Computed values

At the PBEsol+DMFT level, monoclinic palladium selenide (PdSe2) in P21/c (pressure: 1 GPa) shows a computed band gap E_g of 0.00 eV. Measurements on PdSe2 (Pbca) at ambient pressure find a band gap of 0.4 eV (thermal gap).
At the rigid-ion Morse (force field) level, tetragonal O4 Si1 Sn1 in I-4 (biaxially strained by +1.5% in the (001) plane) (remark: doubtful) shows a total energy per atom referenced to zero strain of 1.880 meV atom⁻¹ and a ⟨σ_∥⟩ (tension positive) of 0.889 GPa.
At the DFT (LDA) level, SeTe2 in P1 (-0.5% biaxial strain in the (001) plane) shows a minimum optical phonon frequency ω_min at the Γ point (imaginary modes negative) of 52.73 cm^-1.
At the DFT-r2SCAN level, tetragonal Au8Sn intermetallic in I4/mmm (lattice parameters set to Pt8Sn values) (remark: without LO-TO splitting) shows a highest-frequency Γ mode without LO–TO splitting of 181 cm^-1.
According to SevenNet-0 (machine-learned potential), rhombohedral N1 O1 Zr3 in R32 has a B_0 of 152 GPa.
According to DFT-HSE06, orthorhombic cesium yttrium cadmium selenide (CsYCdSe3) in Cmcm has a computed E_g^dir of 3.098 eV. Experiment gives CsYCdSe3 (Cmcm) an optical gap of 2.54 eV (for light along the 11.1 Å axis, at an unstated temperature, by optical absorption, on a single crystal).
At the DFT-PBEsol level, rhombohedral cadmium manganese selenide (Cd3MnSe4) in R3m (remark: not the ground state) shows a volume per atom of 27.1 Å³ per atom.
According to PBEsol+SOC, tetragonal WRh2Al intermetallic in P4/mmm has a mean density of states in a window of roughly ±0.2 eV centred on E_F of 0.307 states/eV per atom and an average v_F of 5.984 10⁵ m/s.
At the DFT-r2SCAN level, zinc blende BeS (+2% [110] uniaxial strain) shows a calculated density of 2.330 g/cm3, an average distance from each atom to its closest neighbor of 2.109 Å, a minimum first-shell coordination distance d_min of Be of 2.109 Å, a longest Be bond length in the first coordination shell of 2.128 Å and an average lateral strain of -0.404 %. Experiment gives unstrained BeS (cubic, F-43m) a density of 2.36 g/cm³ (298 K).
According to GLLB-SC, trigonal barium strontium niobium oxide (Ba3SrNb2O9) in P-3m1 has a computed E_g^dir of 5.600 eV.
At the DFT-PBEsol level, Sc2RuCo in Fm-3m shows an electron-phonon coupling strength λ of 0.156 and a mean free path l_e of conduction electrons at 300 K of 20.35 nm.
At the AM05 level, tetragonal nickel boride (Ni2B) in I4/mcm (pressure: 3 GPa) shows a mean density of states in a window of roughly ±0.2 eV centred on E_F of 0.604 states/eV per atom.